Simulation summary

ferroelectric orthorhombic hafnium oxide, (1 0 0) surface plane, 10.5 Å thick layer | HSE03 | ionisation energy 7.99 eV
Ti4CaSrBa2O12 (space group I4/mmm, #139) | PBE (remark: doubtful: it includes the strain energy of another functional's geometry) | ΔE_mix vs. P4/mmm BaSrTi2O6 and P4/mmm BaCaTi2O6 0.139 meV atom⁻¹
δ-WN (space group P-6m2), (11-20) surface, 14.3 Å film | WC | electronic DOS in a window of about ±0.2 eV centered on the Fermi energy 0.518 states/eV per atom
GeSi4C4Sn (space group P3m1, #156), neutral C vacancy (site 1 of 4), 30-atom simulation cell, with respect to the elemental phases | r2SCAN+rVV10 (remark: doubtful: it includes the strain energy of another functional's geometry) | formation energy -1.33 eV
Pd2AuCu3Sn6 (space group R3) | PBEsol | electronic DOS in a window of about ±0.4 eV centered on the Fermi energy 0.346 states/eV per atom
Li-Pd-In compound Li2PdIn (space group F-43m, #216) | PBEsol | average volume per atom 15.7 Å³ per atom
rock-salt hafnium carbide (space group Fm-3m, #225), (0 0 1) surface plane, 13.9 Å thick layer | r2SCAN+SOC | E_surf 1.87 J/m2 [expt.: HfC (phase not stated): mean surface energy = 2.13 J/m² (1723 K, multiphase equilibrium)]
Hf3SnGe2Si2O16 (space group P1) | PBEsol | avg. distance from Hf to its 4 NNs 1.926 Å
CdBaAsF (space group P4/nmm, #129), (1 0 0) surface plane, 4.4 Å thick layer | PBEsol | conduction band minimum below the vacuum level 2.91 eV
bismuth bromide (space group C2/m, #12), two-dimensional (2D) nanosheet, 1 ML | r2SCAN+D3(BJ) (remark: doubtful) | hole effective mass (harmonic mean over directions) 2.716 m_0
Ag2Cu3Al5 (space group C2/m), (010) surface, 4.1 Å film | PBEsol | ⟨d_NN⟩ 2.535 Å | film thickness measured between the outermost atomic centers 2.722 Å | minimum interatomic distance 2.499 Å
iron carbide (space group Pnma, #62) | PBEsol | unit cell dimension a 4.935 Å | length of lattice vector b 6.680 Å | unit-cell parameter c 4.369 Å [expt.: a = 5.084, b = 6.74, c = 4.514 Å (100 K, diffraction, on the paper's own axes)]
ordered Li2Se0.75S0.25 (space group Pm-3m, #221) | GW (G₀W₀@PBEsol) | calculated energy gap 4.37 eV
SnSi2Ge3 (space group I-4m2, #119) | PBEsol | formation enthalpy 0.06 eV/atom
Ga4C (space group R-3m), neutral C vacancy (2-fold site), 30-atom cell | PBEsol | electronic DOS in a window of about ±0.4 eV centered on the Fermi energy 0.298 states/eV per atom
ordered Cd0.5Mg0.5Te (space group P3m1, #156) | SevenNet-l3i5 (machine-learned potential) | ω_max(Γ) of the simulation cell 219.8 cm-1
ilmenite zinc metastannate, (0001) surface plane, 9.5 Å thick layer | PBE+D3(BJ) | conduction band minimum below the vacuum level 5.14 eV
TiSnSe4 (titanium tin selenide) (space group P2/m, #10) | LDA (remark: doubtful: it includes the strain energy of another functional's geometry) | formation enthalpy -0.68 eV/atom
Mn-Cr-Ga compound MnCrGa2 (space group Fm-3m, #225), (1 1 0) surface plane, 8.2 Å thick layer | LDA | net magnetic moment μ 1.15 Bohr magnetons per atom
PdNiAlBi (space group Pmn21) | MACE-MPA-0 (machine-learned potential) | formation enthalpy -0.36 eV/atom
PtPdS4 (platinum palladium sulfide) (space group P2/m, #10) | optB88-vdW | electronic DOS in a window of about ±0.2 eV centered on the Fermi energy 0.212 states/eV per atom
ordered GeTe0.5Se0.5 (space group Pmc2_1, #26) | LDA (remark: doubtful) | effective mass of electrons 0.24 m_0
ordered NiGe0.25Si0.75 (space group Pm, #6) | PBEsol (remark: doubtful: it includes the strain energy of another functional's geometry) | formation enthalpy -0.50 eV/atom
tetragonal scheelite bismuth vanadate, (0 0 1) surface plane, 5.8 Å thick layer | LDA (remark: doubtful: it includes the strain energy of another functional's geometry) | E_surf 0.53 J/m2
HgTeWO6 (space group P-421m), (100) surface, 5.3 Å film | PBE | E_surf 0.20 J/m2
Na-Bi compound NaBi3 (space group Pm-3m, #221) | r2SCAN | average volume per atom 30.0 Å³ per atom
Pt2SSe2Te (space group Pm, #6), Sb-on-Te substitution, 1 out of 4 | PBE+D3(BJ) | substitutional energy -0.09 eV
rock-salt SrS (space group Fm-3m), (001) surface, 9.0 Å film | HSE06@PBE | calculated minimum direct energy gap 3.607 eV [expt.: bulk SrS (NaCl type, Fm-3m): smallest direct gap = 4.83 eV (single crystal, 2 K, direct gap at X point)]
AlInAsSb (space group R3m, #160), (11-20) surface plane, 8.7 Å thick layer | r2SCAN (remark: doubtful: it includes the strain energy of another functional's geometry) | E_surf 0.59 J/m2
ordered MoAs0.5P0.5 (space group Pmc2_1, #26), (0 1 0) surface plane, 19.2 Å thick layer | PBE | electronic DOS in a window of about ±0.2 eV centered on the Fermi energy 0.641 states/eV per atom
AlGaNAs (space group P3m1, #156), neutral Ga vacancy, 36 atoms per supercell | LDA | electronic DOS in a window of about ±0.4 eV centered on the Fermi energy 0.181 states/eV per atom
PtPdGe2 (space group Pmn21), (100) surface, 3.7 Å film | PBE | electronic DOS in a window of about ±0.4 eV centered on the Fermi energy 0.399 states/eV per atom